DFT results

Q: What does revPBE give for LuCo3B2 (space group P6/mmm)?
A: The length of lattice vector a is 4.975 angstrom and the unit-cell parameter c is 3.028 angstrom.
Measurements on LuCo3B2 (P6/mmm) find a = 4.959, c = 3.035 Å (diffraction).

Q: What does BLYP give for rock-salt CaSe (space group Fm-3m)?
A: The length of lattice vector a is 6.040 angstrom.
When it is measured, a = 5.92 Å (cF8).

Task: estimate the HSE06+D3 result for 211 MAX phase Nb2AlC.
Answer: T_Debye 612 K
Experimentally, it has a Debye temperature of 577 K (211 MAX phase, from elastic constants).

Task: estimate the r2SCAN+D3 result for TbB2 (space group P6/mmm).
Answer: mean atomic volume 12 Å^3/atom
In the lab, it shows a volume of 12.20 Å³/atom (diffraction).